DFT results

- HfPtSi (Pnma), (001) in-plane biaxial strain of +2%, no out-of-plane cell relaxation: PET-OMAD-S (machine-learned potential) strain energy per atom 15.93 meV/atom, mean in-plane stress (negative in compression) 7.705 GPa
- sudburyite (PdSb), initial space group P63/mmc: DFT (PBE) calculated band gap 0.00 eV [experimental value: band gap = 0 eV (B8_1, a metal, no gap)]
- HfZrMo2Si2 (Pmc21), biaxially strained by +1.6% in the (001) plane: r2SCAN meta-GGA lattice parameter along the a axis 3.561 Å, unit-cell parameter b 8.327 Å, c 6.867 Å, ρ 8.445 g/cm3, average nearest-neighbour interatomic distance 2.606 Å, minimum first-shell coordination distance d_min of Mo 2.537 Å
- antiperovskite Fe3ZnC: LAK (remark: doubtful: it includes the strain energy of another functional's geometry) formation energy from the elements 0.36 eV atom⁻¹
- Cs4SnO4 (C2/c): DFT (PBE) (remark: doubtful) directionally averaged hole effective mass (harmonic mean) 3.323 m_0
- Cs2SnI6 double perovskite: PBE+D3(BJ) cell volume per atom 43.7 Å³/atom [experimental value: volume = 43.67 Å³/atom (293 K, diffraction)]
- Ti4Se5Te3 (Pm): optB88-vdW calculated band gap 0.00 eV
- BeCu3O4 (P3m1): SevenNet-l3i5 (machine-learned potential) bulk elastic modulus 152 GPa
- Sc2Ge2Se5 (P-3m1): RPBE me* 0.26 m_0
- beta-K2Hg3Ge2S8, -1.5% strain applied along the [100] axis: HSE06@PBE calculated Eg (direct) 3.026 eV
- wurtzite SiGe (P63mc), +2.4% uniaxial strain along [11-20]: DFT (PBEsol) lattice parameter along the a axis 3.918 Å, c 6.444 Å, ρ 3.848 g/cm3, average nearest-neighbour interatomic distance 2.403 Å, minimum first-shell coordination distance d_min of Si 2.403 Å, maximum distance from Si to its first-shell neighbors 2.423 Å
- TiO2 (P3221), (0001) in-plane biaxial strain of +2.4%, no out-of-plane cell relaxation: r2SCAN meta-GGA (remark: doubtful) directionally averaged hole effective mass (harmonic mean) 1.743 m_0 [experimental value: unstrained TiO2 (anatase, I41/amd): hole mass = 0.8 m_e]
- Al8C3Ge3 (C2/m): PET-OMat-S (machine-learned potential) formation energy from the elements 0.14 eV atom⁻¹
- HfNbV2O8 (P2), spins ferromagnetic: DFT (PBE) cell volume per atom 12.5 Å³/atom
- Cr2O3 (R-3c): DFT (PBEsol) me* 1.85 m_0
- CoPdGe2 (P21): DFT (PBE) ρ 8.809 g/cm3, average nearest-neighbour interatomic distance 2.402 Å, lattice parameter along the a axis 4.843 Å, unit-cell parameter b 4.761 Å, c 5.080 Å, lattice parameter β (conventional cell) 90.73 degrees
- WCrO4 (Cmmm), +1.5% uniaxial strain along [001], other dimensions held: RPBE calculated band gap 0.00 eV
- VW2Ge3Si3 (Cm): DFT (PBE) (remark: doubtful: it includes the strain energy of another functional's geometry) formation energy from the elements -0.16 eV atom⁻¹
- AlNbO4 (P-4m2): DFT-LDA cell volume per atom 9.5 Å³/atom
- ordered W0.5Mo0.5N (Pmma), (010) in-plane biaxial strain of +2.4%, no out-of-plane cell relaxation: DFT (PBE) strain energy per atom 30.78 meV/atom, mean in-plane stress (negative in compression) 19.23 GPa
- Hg4Cr2As3I3 (Pm), FM ordering: DFT (PBEsol) magnetic moment per atom 0.66 Bohr magnetons per atom
- Li2MnN2 (P-3m1): DFT (PBEsol) formation energy from the elements -0.52 eV atom⁻¹
- Zn2In2O5 (P63/mmc): MACE-MPA-0 (machine-learned potential) cell volume per atom 13.5 Å³/atom
- ordered MoS1.5Se0.5, free-standing 2D crystal: PBE0@PBE (remark: doubtful) ionization potential (IP) 6.04 eV
- Pb3Ti2SnO9 (P4mm): DFT (PBEsol) formation energy from the elements -2.10 eV atom⁻¹
- Ca3LaGe8 (P-4m2): PET-OMat-S (machine-learned potential) cell volume per atom 24.1 Å³/atom
- KGeI3 (R3m): DFT (PBEsol) formation energy from the elements -0.93 eV atom⁻¹
- SrSnO3 (P63mc): RPBE calculated band gap 2.54 eV [experimental value: SrSnO3 (Pnma): band gap = 4.16 eV]
- CeLaFe4 (F-43m): r2SCAN+rVV10 (remark: doubtful) magnetic moment per atom 1.13 Bohr magnetons per atom
- Y2GeSiO7 (Cm), biaxially strained by +0.75% in the (010) plane: DFT (PBE) cell volume per atom 14.0 Å³/atom
- ordered Cd0.375Zn0.625S (P3m1), +2% strain applied along the [1-100] axis: HSEsol calculated band gap 2.18 eV
- Hf4CN3 (Cmmm), +1.5% strain applied along the [010] axis: DFT (PBEsol) calculated band gap 0.00 eV